According to r²SCAN, half-Heusler HfNiSi (at 2 GPa) has an atomic volume of 16 Å3/atom.
At the GGA-PBEsol level, TiH2 (P42/mnm) (remark: doubtful: it relaxed to a cell whose proportions differ from the given one's by over 8%) shows an atomic volume of 8 Å3/atom. In the lab, TiH2 (Fm-3m) shows a volume of 7.42 Å³/atom (diffraction).
At the PET-OMAD-S (machine-learned potential) level, tetragonal Ge$_5$Sn (I-4m2, no. 119) shows an atomic volume of 25 Å3/atom.
At the LAK level, AlBNAs (R3m) shows an atomic volume of 13 Å3/atom.
According to GGA-PBE, FeSi-type osmium monosilicide has an atomic volume of 14 Å3/atom. In experiments on it, the volume is 13.22 Å³/atom (diffraction).
According to GGA-PBE, NaTl-type LiCd (Fd-3m, no. 227) has an atomic volume of 19 Å3/atom.
According to PET-OMat-S (machine-learned potential), antifluorite sodium selenide (+1% biaxial strain parallel to (110)) has an atomic volume of 27 Å3/atom. When unstrained Na2Se (Fm-3m) is measured, the volume is 26.31 Å³/atom (diffraction).
At the GGA-PBEsol level, lonsdaleite (C) (P63/mmc) shows an atomic volume of 6 Å3/atom. Measurements on it find a volume of 5.66 Å³/atom (diffraction).
At the DFT-LDA level, CoNiGe2 (P4/mmm) shows an atomic volume of 12 Å3/atom.
At the GGA-PBEsol level, perovskite KTO (uniaxial strain ∥ [001]: -4.5%) shows an atomic volume of 12 Å3/atom. In experiments on unstrained KTaO3 (Pm-3m), the volume is 12.69 Å³/atom (298 K, diffraction).
At the GGA-PBEsol level, cubic Laves phase lanthanum dialuminide (Fd-3m, no. 227) shows an atomic volume of 22 Å3/atom.
At the r²SCAN level, hexagonal-diamond germanium shows an atomic volume of 23 Å3/atom. Experiment gives Ge (Fd-3m) a volume of 22.64 Å³/atom (298 K, diffraction).